First-principles data

Calculations on Cu6Sn [R-3m] with SG4 yield a theoretical bandgap of 0.00 eV.
Calculations on Zn4S2SeTe [Pm] (-0.8% biaxial strain in the (001) plane) with HSE06 yield an electron band mass of 0.18 m_e.
Calculations on Ba2Cu3 [R-3m] with vdW-DF (remark: doubtful: it includes the strain energy of another functional's geometry) yield a ΔEf of -0.10 eV/atom.
Calculations on RbYBiH [R3m] (lattice fixed to that of RbInBiH) with MS2 (remark: doubtful) yield a directionally averaged hole effective mass (harmonic mean) of 1.566 m_e.
With r2SCAN+SOC, we obtain for Co5Pd [P-3m1] a total magnetic moment per atom of 1.58 μ_B/atom.
With MACE-MPA-0 (machine-learned potential), we obtain for KRuO3 [Pm-3m] a ΔEf of -1.29 eV/atom.
Calculations on Tl2PbZn2S4 [C2/m] with HSE06 yield an avg. NN distance at the Tl site (14 neighbors) of 3.650 Å.
With PBEsol, we obtain for Ni2AuSn4 [R-3m] (ε_biax = +3.6% in the (11-20) plane) a DOS near EF (about ±0.2 eV) of 0.412 states/eV per atom, an energy relative to the unstrained structure of 22.83 meV/atom and an average in-plane stress (tensile positive) of 4.750 GPa.
Calculations on MnS [R-3m] with PBEsol yield a crystallographic density Dx of 4.531 g/cc, a mean nearest-neighbour (NN) spacing of 2.517 Å, an a-axis length of 3.573 Å, a lattice parameter c of 8.653 Å and an avg. NN distance at the S site (6 neighbors) of 2.517 Å. Measurements on MnS (α, cubic, Fm-3m) find a density of 4 g/cm³ (298 K).
Calculations on Al6N2P3As [P3m1] (at 2 gigapascals) with r2SCAN yield a (V − V0)/V0 of -1.851 %.
With r2SCAN+rVV10, we obtain for TiTe2 [P63/mmc] a DOS near EF (about ±0.2 eV) of 0.356 states/eV per atom.
Calculations on FeCoCd [P63/mmc] with PBEsol yield an atomic volume of 13.7 Å^3/atom.
With PBEsol, we obtain for Mn2AlB2 MAB phase [Cmmm] (spins 120° spiral) a total magnetic moment per atom of 0.00 μ_B/atom.
Calculations on Ba2PtO2F2 [I4/mmm] with HSE06 (remark: doubtful) yield a theoretical bandgap of 0.56 eV.
With HSE06, we obtain for ZnCdSe4 [P21/c] (+4.5% shear strain between [001] and [010]) a theoretical bandgap of 1.54 eV.
Calculations on NiRu [Pm-3m] with LDA yield an atomic volume of 11.6 Å^3/atom.
Calculations on WCrSi4C6 [P3m1] (+1.6% biaxial strain in the (0001) plane) with HSE06 yield a total magnetic moment per atom of 0.17 μ_B/atom.
With r2SCAN, we obtain for Sr2RuPdZn [Imm2] a ΔEf of -0.20 eV/atom.
Calculations on Si3C4 [C2/m] with PBE0 yield a theoretical bandgap of 2.27 eV.
With LDA, we obtain for Cu4Ge2Se3S3 [Pmm2] (Pmm2 order with 50% unlike pairs) (remark: doubtful: it includes the strain energy of another functional's geometry) a ΔEf of -0.26 eV/atom.
With rVV10, we obtain for C8H4As2 [P21/c] a ΔEf of 0.31 eV/atom.
Calculations on ZrGeO4 [I41/a] (under +4.5% shear between [100] and [001]) with HSE06 yield a theoretical bandgap of 5.81 eV.
Calculations on CuInTe2 [I-42d] with PBEsol yield a bulk modulus B of 51 GPa. In experiments on it, the bulk modulus is 36 GPa.
With PBEsol+DMFT, we obtain for Ba3Fe2PbO9 [P-3m1] a highest long-lived on-site d-electron moment in the paramagnetic (PM) phase of 3.820 μ_B and a maximum instantaneous local moment of a d shell of 3.973 μ_B.
Calculations on VSn2PtS8 [P2/m] (-2.4% uniaxial strain along [100]) with HSE06 (remark: doubtful: the cells may be in different spin or electronic states, so their differences needn't come from the stated change) yield a total magnetic moment per atom of 0.08 μ_B/atom.
Calculations on WNiP [P-62m] (-1.2% strain applied along the [0001] axis) with r2SCAN yield an atomic volume of 12.1 Å^3/atom.
With PBEsol, we obtain for LaCoZn3 [Pm-3m] (at 15 gigapascals) a theoretical bandgap of 0.00 eV.
Calculations on RuCo7 [P-6m2] with PBEsol yield a theoretical bandgap of 0.00 eV.
With TM, we obtain for BaMgZn2 [R3m] (remark: doubtful: it includes the strain energy of another functional's geometry) a ΔEf of -0.06 eV/atom.
Calculations on Pb5SnS5Te [P3m1] ((0001)-plane biaxial strain: -1.5%, cell clamped out of plane) with rev-vdW-DF2 yield a DOS near EF (about ±0.4 eV) of 0.084 states/eV per atom, an energy relative to the unstrained structure of 3.649 meV/atom and an average in-plane stress (tensile positive) of -1.349 GPa.
With r2SCAN, we obtain for CrRuIrGa [R3m] (-2% strain applied along the [1-100] axis) an atomic volume of 13.3 Å^3/atom.
With PBEsol, we obtain for Pb4Cu4TeSSe4 [P-1] ((100)-plane biaxial strain: +2.4%, cell clamped out of plane) an energy relative to the unstrained structure of 8.169 meV/atom and an average in-plane stress (tensile positive) of 2.354 GPa.